Calculated properties

r²SCAN predicts that PrPtSb [P-6m2] has an incompressibility of 98 GPa.

r²SCAN0 gives RbCa23Zr3TaO32 [Amm2] a mass density of 3.75 g/cm^3 and an E_hull (compound itself excluded from the hull) of 35 meV per atom.

GGA-PBEsol predicts that CsHf8Zr4N16 [R-3m] has a mass density of 7.69 g/cm^3, an E_hull (compound itself excluded from the hull) of 76 meV per atom and a total DOS at the Fermi energy of 0.25 per eV per atom.

HSE06 gives RbGaO2 [I-42d] a calculated bandgap energy of 4.81 eV.

HSE06 predicts that NaCa3CoO6 [C2] has a calculated bandgap energy of 1.69 eV.

r²SCAN+rVV10 gives a (111)-oriented surface of Yb3IrC4 [C2/m] a γ_surf of 1.04 J m-2.

HSE06 gives KMnW2O8 [C2/c] a calculated direct gap Eg^dir of 3.40 eV.

r²SCAN predicts that a (101)-oriented surface of ScNi3 [P-4m2] has a γ_surf of 2.08 J m-2.

r²SCAN+rVV10 gives a (11-3)-oriented surface of Sr4Mg2WTeO12 [P-1] a γ_surf of 1.50 J m-2.

r²SCAN+rVV10 gives the (211) surface of BaTe [Pm-3m] (remark: about 0.3 eV less on a face of like energy) an electron affinity (semilocal DFT) of 2.84 eV and an ionization energy (IE) calculated with a semilocal XC functional of 3.95 eV. Experimentally, BaTe (cubic, Fm-3m) has an electron affinity of 1.43 eV (298 K) and an ionisation energy of 4.8 eV (298 K, photoelectric threshold).

HSE06 gives Mn3O4 [I41/amd] a cell volume per atom of 11.2 A^3/atom. In the lab, it shows a volume of 11.16 Å³/atom (diffraction).

DD-RSH-CAM with spin-orbit coupling gives CdIn2SiN4 [Pmn21] a calculated excess of the smallest direct bandgap over the fundamental bandgap at the DD-RSH-CAM level of 0.34 eV.

r²SCAN+rVV10 gives SrPbSnTeSe2 [Cm] (spin-unpolarized) a formation enthalpy of -1.06 eV per atom.

the study of adsorption in HSE06+D4 (starting from r²SCAN's structures) predicts that a (0001)-oriented surface of GaAlO3 [R-3] (slab: large) has a HSE06-D4 adsorption energy of OH of 1.72 eV.

r²SCAN predicts that Fe7GaAl4 [P-3m1] has a formation enthalpy of -0.17 eV per atom.

QSGW with the vertex predicts that Hg2CdZnSeS3 [Cm] has a vertex-corrected QSGW band gap of 1.51 eV and a minimum direct band gap from QSGW with vertex corrections of 1.51 eV.

r²SCAN+rVV10 predicts that YIrO4 [P21/c] has a total magnetic moment per atom of 0.00 μ_B/atom.

r²SCAN predicts that CaSe [P63/mmc] has a mass density of 3.76 g/cm^3, an E_hull (compound itself excluded from the hull) of 39 meV per atom and an E_coh of 4.59 eV per atom. Experimentally, CaSe (B1, Fm-3m) has a density of 3.77 g/cm³. Experimentally, CaSe (Fm-3m) has a cohesive energy of 4.14 eV per atom (298 K).

HSE06 gives LiYH4 [I41/a] a calculated direct gap Eg^dir of 3.81 eV and a bandgap calculated with spin–orbit coupling (SOC) of 3.63 eV.

r²SCAN+D4 predicts that La3GeTe2 [P-3m1] has a mass density of 6.22 g/cm^3, an E_hull (compound itself excluded from the hull) of 40 meV per atom and a total DOS at the Fermi energy of 0.30 per eV per atom.

r²SCAN+rVV10 gives Y2Zr4C5F2 [R-3m] a mass density of 6.02 g/cm^3, an E_hull (compound itself excluded from the hull) of 56 meV per atom, an E_coh of 7.25 eV per atom and a total DOS at the Fermi energy of 0.11 per eV per atom.

r²SCAN+rVV10 predicts that Gd2YO3ClF2 [P4/nmm] has a cell volume per atom of 14.8 A^3/atom.

HSEsol gives Ba2LuBO2N2 [C2/m] a calculated direct gap Eg^dir of 4.04 eV, a bandgap calculated with spin–orbit coupling (SOC) of 4.02 eV, a mass density of 6.70 g/cm^3 and an E_hull (compound itself excluded from the hull) of 29 meV per atom.

r²SCAN gives Ba2Al2Si2O8Te [R-3] a cell volume per atom of 18.9 A^3/atom.